Crystal & Space group & Method & Result & measured \\
\hline
Cd(H2PO3)2·H2O & P-1 & hybrid DFT (HSE06) & computed smallest direct gap 7.02 eV; computed E_g (with SOC) 6.98 eV & - \\
KCuHgS2 & P2/c & hybrid DFT (HSE06) & computed smallest direct gap 2.95 eV; computed E_g (with SOC) 2.47 eV; computed minimum direct band gap with spin-orbit coupling 2.94 eV & - \\
Na2NpSe3 & C2/m & hybrid DFT (HSE06) & computed smallest direct gap 2.27 eV & - \\
Cs5BaTaP4 & Cc & r²SCAN+rVV10 & computed smallest direct gap 1.01 eV; computed E_g (with SOC) 1.00 eV & - \\
C14H12BNO8 & P-1 & hybrid DFT (HSE06) & computed smallest direct gap 4.63 eV; computed E_g (with SOC) 4.60 eV & - \\
NaBa3MoO6 & C2/c & hybrid DFT (HSE06) & computed smallest direct gap 1.53 eV & - \\
Mn5O8 & C2/m & GW (G₀W₀@r²SCAN) & computed smallest direct gap 2.20 eV; computed E_g (with SOC) 2.05 eV; quasi-particle pole strength at the valence band top 0.68; quasiparticle renormalization factor Z at the CBM 0.67 & - \\
C22H16CuN10O6 & P-1 & hybrid DFT (HSE06) & computed smallest direct gap 3.07 eV & - \\
C8H4FN3O3 & P-1 & r²SCAN+rVV10 & computed smallest direct gap 2.42 eV & - \\
LaMn3Sc4O12 & Im-3 & hybrid DFT (HSE06) & computed smallest direct gap 4.14 eV & - \\
WMo2Cl12 & P-31m & hybrid DFT (HSE06) & computed smallest direct gap 1.59 eV & - \\
Ca2BiInO6 & P2_1/c & DFT (r2SCAN) & computed smallest direct gap 1.90 eV; computed E_g (with SOC) 1.91 eV & - \\
Fr2PtH4 & I4/mmm & hybrid DFT (HSE06) & computed smallest direct gap 3.47 eV; computed E_g (with SOC) 2.95 eV; computed minimum direct band gap with spin-orbit coupling 3.14 eV & - \\
MnGa2S4 & Pm & hybrid DFT (HSE06) & computed smallest direct gap 2.25 eV & MnGa2S4 (I-4): band gap = 3.47 eV (single crystal, in the basal plane, spectroscopic ellipsometry) \\
C13H15Cl2NO & P2_1 & hybrid DFT (HSE06) & computed smallest direct gap 5.28 eV; computed E_g (with SOC) 5.15 eV & - \\
C7H11ClCuN2O & P-1 & r²SCAN+rVV10 & computed smallest direct gap 1.80 eV & - \\